Computed values

monoclinic AlNbO₄ (C2/m), +1% biaxial strain parallel to (001) | SOGGA | mean atomic volume 11.9 Å^3/atom
CsSrCO3F (P-6m2) | PBEsol+D3(BJ) | mean atomic volume 16.8 Å^3/atom
Ga₃Al₂BN₆ (P3m1) | HSE | mean atomic volume 10.1 Å^3/atom
La₃LuS₄TeSe (P1) | SG4 | mean atomic volume 31.4 Å^3/atom
ordered W₀.₃₇₅Mo₀.₆₂₅ (Im3̄m) | DFT-LDA | mean atomic volume 15.1 Å^3/atom
SnGe5 (P3m1), at 4.5 GPa | GGA-PBEsol | mean atomic volume 23.3 Å^3/atom
B-type Gd₂O₃ | HSE | mean atomic volume 14.5 Å^3/atom [measured: Gd2O3 (Ia-3): volume = 15.80 Å³/atom (293 K, diffraction)]
TaNbNi (Ima2) | MS-PBEl | mean atomic volume 15.4 Å^3/atom